## orthorhombic Ag4 Co1 Fe3 Pt4 [No. 25]
EAM (force field) results
B0: 188 GPa

## tetragonal Co1 Fe1 Mn2 [No. 123]
MEAM (force field) results
remark: without LO-TO splitting
highest Γ-point phonon frequency: 239 cm^-1

## orthorhombic Ge1 Pd2 Pt2 Si1 [No. 47]
DFT (PBEsol) results
atomic volume: 15.8 A^3/atom

## zinc metagermanate ilmenite, at p = 4.5 GPa
DFT (PBEsol) results
atomic volume: 9.7 A^3/atom

## rhombohedral Ga1 O3 Sc1 [No. 167]
r2SCAN meta-GGA results
hole effective mass (harmonic mean over directions): 0.983 m0
Hill-averaged shear modulus GH: 75.56 GPa
Young's modulus E in the Hill approximation: 195.8 GPa
elastic constant C11: 323.1 GPa
elastic constant C12: 158.6 GPa

## cubic cadmium zirconate
DFT (PBEsol) results
E_form: -2.17 eV/atom

## trigonal Ga2 Ge2 S5 [No. 164]
rev-vdW-DF2 results
E_form: -0.51 eV/atom

## trigonal Se [P3121]
rSCAN results
atomic volume: 28.7 A^3/atom
experimental value: volume = 26.10 Å³/atom (diffraction)

## rhombohedral Al3 In1 Sb4 [No. 160], lattice parameters set to InGa₃Sb₄ values
PET-OMat-S (machine-learned potential) results
remark: without LO-TO splitting
highest Γ-point phonon frequency: 314 cm^-1

## orthorhombic calcium titanate [No. 74]
r2SCAN meta-GGA results
theoretical density: 4.009 g/cc
average nearest-neighbour interatomic distance: 2.030 Å
a-axis lattice constant: 5.431 Å
cell length b: 7.617 Å
c: 5.445 Å
mean distance d_avg of the 12 nearest atoms from the Ca site: 2.724 Å
experimental value: CaTiO3 (perovskite, orthorhombic, Pnma): density = 4.01 g/cm³

## monoclinic Cd3 Mg1 S2 Se2 [No. 8], -3% biaxial (001) strain at constant perpendicular cell length
SevenNet-l3i5+D3(BJ) (machine-learned potential) results
elastic strain energy: 17.20 meV atom⁻¹
average in-plane normal stress (+ tensile, − compressive): -3.734 GPa

## rhombohedral As3 Ga7 N3 P1 [No. 160]
MACE-MPA-0 (machine-learned potential) results
remark: without LO-TO splitting
highest Γ-point phonon frequency: 473 cm^-1

## trigonal Ga3 In1 Sb4 [No. 156], biaxial ε∥ = +1.5%, (0001) plane
PBEsol+D3(BJ) results
atomic volume: 29.6 A^3/atom

## rhombohedral Fe1 Ni1 [No. 166]
DFT (PBEsol) results
D(E) averaged from about 0.2 eV below to about 0.2 eV above EF: 0.906 states/eV per atom
Fermi velocity averaged over the Fermi surface: 3.426 10⁵ m/s
spin polarization around the Fermi energy: -57.81 %
maximum atom-resolved spin moment: 2.504 μB
experimental value: Fe0.5Ni0.5 (alloy, Fm-3m): ordered moment = 2.6 μB (for Fe, neutron diffraction and magnetometry)

## monoclinic Ga1 Ge1 Sb3 Sn1 Te8 [No. 6]
HSE06 hybrid DFT results
calculated VBM–CBM gap: 0.00 eV

## orthorhombic As1 In1 P1 Sb1 [No. 25]
PET-OMAD-S (machine-learned potential) results
min. optical phonon freq. at Γ (imag. as negative): -128.7 cm^-1

## monoclinic Re1 S4 W1 [No. 8], biaxial ε∥ = -1.5%, (100) plane
r2SCAN+D3(BJ) results
calculated VBM–CBM gap: 0.00 eV

## orthorhombic Al2 N4 Sc1 Y1 [No. 25]
DFT (PBEsol) results
hole effective mass (harmonic mean over directions): 0.421 m0

## tetragonal bilayer calcium ruthenate [No. 139]
r2SCAN meta-GGA results
remark: doubtful: it includes the strain energy of another functional's geometry
E_form: -2.20 eV/atom

## hcp rhenium [No. 194], biaxial ε∥ = +1%, (112̄0) plane
EAM (force field) results
elastic strain energy: 5.958 meV atom⁻¹
average in-plane normal stress (+ tensile, − compressive): 6.488 GPa

## rhombohedral Li2 O8 Pd3 Te1 [No. 166]
SevenNet-l3i5 (machine-learned potential) results
remark: without LO-TO splitting
highest Γ-point phonon frequency: 619 cm^-1

## PtMoSe4 [P-3m1]
DFT (PBEsol) results
remark: doubtful: the average over energy may be far from the value at the Fermi level itself, and can even change the other way
D(E) averaged from about 0.2 eV below to about 0.2 eV above EF: 0.263 states/eV per atom

## trigonal zirconium molybdate [No. 164], biaxial ε∥ = -0.75%, (0001) plane
PBE+D3(BJ) results
elastic strain energy: 0.504 meV atom⁻¹
average in-plane normal stress (+ tensile, − compressive): -0.816 GPa

## tetragonal Hg3 S2 Te1 [No. 139]
MACE-MPA-0 (machine-learned potential) results
B0: 55 GPa